{"compound": "TiS3", "space_group": "#63", "system": "(010) biaxial strain, ε = +0.75%", "experimental value": "unstrained TiS3 (P21/m): volume = 18.12 Å³/atom (293 K, diffraction)", "method": "DFT-LDA", "volume per atom [Å³/atom]": 17.7}
{"compound": "hexagonal CrSi2", "system": "uniaxial strain ε = -1.2% along [0001]", "experimental value": "unstrained CrSi2 (P6422): volume = 12.02 Å³/atom (diffraction)", "method": "MS1", "volume per atom [Å³/atom]": 11.6}
{"compound": "Ca4Au4Bi3As", "space_group": "#44", "method": "HSE", "volume per atom [Å³/atom]": 25.8}
{"compound": "NiCu4", "space_group": "#87", "system": "(001) biaxial strain, ε = +1.2%", "method": "r2SCAN+rVV10", "volume per atom [Å³/atom]": 11.1}
{"compound": "CdB2PbO6", "space_group": "R-3", "system": "+2.4% biaxial strain in the (10-10) plane", "method": "GGA-PBEsol", "volume per atom [Å³/atom]": 11.6}
{"compound": "AlVO4", "space_group": "#63", "method": "r2SCAN+D3(BJ)-ATM", "volume per atom [Å³/atom]": 10.7}
{"compound": "Ba2CrSbO6", "space_group": "Fm-3m", "method": "HISS", "volume per atom [Å³/atom]": 12.8}
{"compound": "AlSi", "space_group": "#11", "method": "r²SCAN", "volume per atom [Å³/atom]": 16.3}
{"compound": "Zr3STe5", "space_group": "#156", "method": "DFT-LDA", "volume per atom [Å³/atom]": 26.6}
{"compound": "Sn2MnO4", "space_group": "#135", "method": "CHGNet 0.3.0 (machine-learned potential)", "remark": "not the ground state", "volume per atom [Å³/atom]": 15.1}
{"compound": "Mo3S5Se", "space_group": "#8", "method": "r2SCAN+rVV10", "volume per atom [Å³/atom]": 18.7}
{"compound": "GaAl2P3", "space_group": "#71", "method": "GFN1-xTB (tight binding)", "volume per atom [Å³/atom]": 17.7}
{"compound": "W2TaMo3", "space_group": "#99", "method": "GGA-PBEsol", "volume per atom [Å³/atom]": 15.8}
{"compound": "half-Heusler TiPtGe", "system": "uniaxial strain ε = +2% along [111]", "method": "GGA-PBEsol", "volume per atom [Å³/atom]": 17.4}
{"compound": "AuGa", "space_group": "#62", "experimental value": "volume = 17.14 Å³/atom (diffraction)", "method": "GGA-PBEsol", "volume per atom [Å³/atom]": 17.4}
{"compound": "K4SnPbSe2Te2", "space_group": "#6", "method": "mBEEF", "volume per atom [Å³/atom]": 40.7}